At the hybrid DFT (HSE06) level, PbGeO2 [P4/nmm] shows a computed electronic band gap of 2.18 eV.

At the DFT (PBE) level, barium hexafluorotitanate [R-3] (keeping the BaSnF6 lattice) shows a computed electronic band gap of 4.84 eV.

At the HSEsol level, ScInO3 [R3c] (+0.5% biaxial strain in the (10-10) plane) shows a computed electronic band gap of 4.30 eV.

According to hybrid DFT (HSE06), rutile TaO$_2$ [P4$_2$/mnm, #136] has a computed electronic band gap of 0.00 eV. When TaO2 (P42/mnm) is measured, the band gap is 0.3 eV (film, spectroscopic ellipsometry).

At the DFT (PBEsol) level, an ultrathin sheet of molybdenum telluride MoTe$_2$ shows a computed electronic band gap of 1.21 eV.

According to DFT (PBEsol), tetragonal HfO$_2$ (under an applied pressure of 2.5 GPa) (remark: doubtful: the k-points may have missed a band edge, or a crossing of bands) has a computed electronic band gap of 4.65 eV. When HfO2 (phase not stated) is measured, the band gap is 6.0 eV (gate oxide).

At the PBE0 level, ordered AlAs$_{0.5}$Sb$_{0.5}$ [P-4m2, #115] (in the unit cell of Ga$_2$AsSb) shows a computed electronic band gap of 2.57 eV.

At the DFT (PBEsol) level, the tantalum nitride TaN [P-62m, #189] (under biaxial strain of +2% in the (0001) plane) shows a computed electronic band gap of 0.00 eV. In the lab, unstrained TaN (ε, hexagonal, P-62m) shows a band gap of 0 eV (a metal, no gap).

At the MS2 level, the tantalum molybdenum arsenide TaMo$_3$As$_4$ [P-6m2, #187] (+2% uniaxial deformation along [0001]) shows a computed electronic band gap of 0.00 eV.

According to DFT (PBEsol), the strontium ruthenium arsenide SrRu$_2$As$_2$ [I4/mmm, #139] (-3% uniaxial deformation along [100]) has a computed electronic band gap of 0.00 eV. In the lab, unstrained SrRu2As2 (I4/mmm) shows a band gap of 0 eV (a metal, no gap).

At the PBEsol0 level, AuAsP$_2$O$_7$ [C2, #5] shows a computed electronic band gap of 4.43 eV.

According to DFT-LDA, Ba2ScTaO6 [P4/mmm] has a computed electronic band gap of 0.89 eV. Measurements on Ba2ScTaO6 (Fm-3m) find a band gap of 4.66 eV (powder, diffuse reflectance).